Calculations on chalcopyrite InCuSe2 with PET-OMAD-S (machine-learned potential) yield a G_VRH of 19.99 GPa, a modulus of elasticity (Hill average) of 54.00 GPa, a C11 of 74.34 GPa, a C12 of 51.98 GPa, a C13 of 53.20 GPa and a C33 of 76.37 GPa. When it is measured, the shear modulus is 21.81 GPa (polycrystal, 295 K, from pulse-echo speeds of sound) and the Young's modulus is 68.8 GPa (chalcopyrite, ultrasound). Calculations on Zn2CdO3 [#119] with PET-OMAD-S (machine-learned potential) yield a G_VRH of 28.66 GPa, a modulus of elasticity (Hill average) of 80.03 GPa, a C11 of 181.8 GPa, a C12 of 82.41 GPa, a C13 of 119.4 GPa and a C33 of 152.7 GPa. With DFT (PBEsol), we obtain for antifluorite Li2Te (1.5 GPa) a G_VRH of 19.87 GPa, a modulus of elasticity (Hill average) of 49.64 GPa, a C11 of 54.24 GPa, a C12 of 22.33 GPa and a C44 of 23.01 GPa. Calculations on Hg2ZnS3 [P3m1] with SevenNet-0 (machine-learned potential) yield a G_VRH of 15.17 GPa, a modulus of elasticity (Hill average) of 41.44 GPa, a C11 of 74.21 GPa, a C12 of 40.75 GPa, a C13 of 35.67 GPa and a C33 of 91.66 GPa. Calculations on V2C [#164] with PET-OMAD-S (machine-learned potential) yield a G_VRH of 89.16 GPa, a modulus of elasticity (Hill average) of 235.4 GPa, a C11 of 427.8 GPa, a C12 of 115.3 GPa, a C13 of 113.7 GPa and a C33 of 422.1 GPa. Calculations on KO3Br [#160] with DFT (PBEsol) yield a G_VRH of 14.15 GPa, a modulus of elasticity (Hill average) of 34.48 GPa, a C11 of 47.85 GPa, a C12 of 13.97 GPa, a C13 of 12.50 GPa and a C33 of 22.52 GPa. With DFT (PBEsol), we obtain for GaInN2 [#115] a G_VRH of 73.08 GPa, a modulus of elasticity (Hill average) of 190.0 GPa, a C11 of 279.5 GPa, a C12 of 61.99 GPa and a C13 of 130.2 GPa. With DFT (PBEsol), we obtain for wurtzite InP [#186] a G_VRH of 31.57 GPa, a modulus of elasticity (Hill average) of 81.75 GPa, a C11 of 111.6 GPa, a C12 of 48.48 GPa and a C13 of 36.93 GPa. As measured, InP (F-43m) has a shear modulus of 34 GPa and a Young's modulus of 86 GPa. With DFT (PBEsol), we obtain for MgGeN2 [P3m1] (+0.75% biaxial strain in the (0001) plane) a G_VRH of 70.16 GPa, a modulus of elasticity (Hill average) of 178.5 GPa, a C11 of 237.9 GPa, a C12 of 90.01 GPa, a C13 of 64.47 GPa and a C33 of 262.9 GPa. Calculations on zinc-blende CdTe [#216] with DFT (PBEsol) yield a G_VRH of 14.08 GPa, a modulus of elasticity (Hill average) of 37.98 GPa, a C11 of 53.17 GPa, a C12 of 36.12 GPa and a C44 of 19.71 GPa. When it is measured, the shear modulus is 14.2 GPa, the Young's modulus is 36.5 GPa (polycrystal, 298 K, hot-pressed Irtran), the C11 is 53.5 GPa (300 K), the C12 is 36.1 GPa and the C44 is 20.4 GPa (cubic). Calculations on AlInN2 [#166] (same cell size and shape as ScAlN2) with DFT (PBEsol) yield a G_VRH of 167.1 GPa, a modulus of elasticity (Hill average) of 418.9 GPa, a C11 of 500.5 GPa, a C12 of 173.2 GPa and a C13 of 163.5 GPa. Calculations on fluorite CdF2 with DFT (PBEsol) yield a G_VRH of 31.32 GPa, a modulus of elasticity (Hill average) of 85.71 GPa, a C11 of 181.5 GPa, a C12 of 71.99 GPa and a C44 of 21.16 GPa. Experimentally, it has a shear modulus of 33 GPa, a C11 of 184 GPa (fluorite, single crystal, 295 K), a C12 of 68 GPa (fluorite, single crystal, 300 K, ultrasonic) and a C44 of 21.75 GPa. With DFT (PBE), we obtain for hexagonal LaBr3 [#176] a G_VRH of 13.07 GPa, a modulus of elasticity (Hill average) of 33.57 GPa, a C11 of 35.18 GPa, a C12 of 12.69 GPa and a C13 of 25.91 GPa. Calculations on cubic GaSb with DFT (PBEsol) yield a G_VRH of 30.87 GPa, a modulus of elasticity (Hill average) of 77.26 GPa, a C11 of 81.02 GPa, a C12 of 37.22 GPa, a C44 of 38.84 GPa and a polycrystalline Poisson's ratio ν (Hill average) of 0.252. Measurements on it find a shear modulus of 35.4 GPa (zincblende, isotropic polycrystal average), a Young's modulus of 76 GPa (cubic, 298 K), a C11 of 88.38 GPa (zinc blende, 300 K), a C12 of 40.3 GPa (cubic), a C44 of 44.8 GPa (302 K, ultrasonic pulse-echo) and a Poisson's ratio of 0.3 (sphalerite). Calculations on wolframite-type ScTaO4 [P2/c] with PET-OMAD-S (machine-learned potential) yield a G_VRH of 71.10 GPa, a modulus of elasticity (Hill average) of 187.9 GPa, a polycrystalline Poisson's ratio ν (Hill average) of 0.322, a polycrystalline P-wave velocity of 6.240 km s⁻¹, a transverse wave speed cT in a polycrystalline solid of 3.199 km s⁻¹ and a Debye temperature (elastic) of 472.0 K. Calculations on MgZnO2 [R-3m] with PET-OMAD-S (machine-learned potential) yield a G_VRH of 87.14 GPa, a modulus of elasticity (Hill average) of 224.2 GPa, a C11 of 318.8 GPa, a C12 of 111.4 GPa, a C13 of 97.40 GPa and a C33 of 322.5 GPa. Calculations on B1 SrO with DFT (PBEsol) yield a G_VRH of 59.48 GPa, a modulus of elasticity (Hill average) of 147.3 GPa, a C11 of 185.6 GPa, a C12 of 47.96 GPa and a C44 of 53.96 GPa. Measurements on it find a shear modulus of 58.1 GPa (298 K), a Young's modulus of 146.9 GPa (240 K, Hill average of single-crystal elastic constants), a C11 of 173 GPa (NaCl type, single crystal, 298 K, adiabatic), a C12 of 46 GPa (rocksalt) and a C44 of 56 GPa (NaCl type, single crystal, 298 K). Calculations on AlBN2 [#115] with DFT (PBEsol) yield a G_VRH of 178.4 GPa, a modulus of elasticity (Hill average) of 438.2 GPa, a C11 of 565.1 GPa, a C12 of 42.66 GPa and a C13 of 173.2 GPa. With PET-OMAD-S (machine-learned potential), we obtain for PbF2 [Fm-3m] a G_VRH of 19.08 GPa, a modulus of elasticity (Hill average) of 52.33 GPa, a C11 of 95.65 GPa, a C12 of 53.62 GPa, a C44 of 17.89 GPa and a polycrystalline Poisson's ratio ν (Hill average) of 0.371. When PbF2 (Fm-3m) is measured, the shear modulus is 22.97 GPa (fluorite, single crystal, 300 K, Hill average of single-crystal constants, ultrasonic pulse), the Young's modulus is 60.6 GPa (β), the C11 is 88.8 GPa (cubic, single crystal, 300 K), the C12 is 47.2 GPa (cubic, single crystal, 300 K), the C44 is 24.54 GPa (cubic, single crystal, 300 K) and the Poisson's ratio is 0.33 (β). Calculations on CuIrW2 [#25] with SevenNet-l3i5 (machine-learned potential) yield a G_VRH of 55.54 GPa, a modulus of elasticity (Hill average) of 156.4 GPa, a polycrystalline Poisson's ratio ν (Hill average) of 0.408, a polycrystalline P-wave velocity of 4.507 km s⁻¹, a transverse wave speed cT in a polycrystalline solid of 1.776 km s⁻¹ and a Debye temperature (elastic) of 244.6 K. Calculations on HfSiC2 [#115] (under biaxial strain of +0.75% in the (001) plane) with DFT (PBEsol) yield a G_VRH of 42.63 GPa, a modulus of elasticity (Hill average) of 118.0 GPa, a C11 of 310.8 GPa, a C12 of 64.73 GPa, a C13 of 129.6 GPa and a C33 of 263.1 GPa. With PET-OMAD-S (machine-learned potential), we obtain for Cu3Zn2Be [#164] a G_VRH of 34.63 GPa, a modulus of elasticity (Hill average) of 95.45 GPa, a highest zone-center phonon frequency of the computed cell of 329.7 cm-1, an excess enthalpy over a mechanical mixture of Pm-3m BeCu and Pm-3m ZnCu of 49.58 meV atom⁻¹, a polycrystalline Poisson's ratio ν (Hill average) of 0.378 and a polycrystalline P-wave velocity of 4.712 km s⁻¹. Calculations on Ba4Se3S [Pm-3m] with PET-OMAD-S (machine-learned potential) yield a G_VRH of 21.25 GPa, a modulus of elasticity (Hill average) of 54.11 GPa, a highest zone-center phonon frequency of the computed cell of 128.6 cm-1, an excess enthalpy over a mechanical mixture of Fm-3m BaS and Fm-3m BaSe of 8.392 meV atom⁻¹, a polycrystalline Poisson's ratio ν (Hill average) of 0.273 and a polycrystalline P-wave velocity of 3.718 km s⁻¹. With PET-OMAD-S (machine-learned potential), we obtain for AuHf2 [#139] a G_VRH of 42.28 GPa, a modulus of elasticity (Hill average) of 114.5 GPa, a C11 of 179.7 GPa, a C12 of 79.42 GPa, a C13 of 127.8 GPa and a C33 of 157.9 GPa.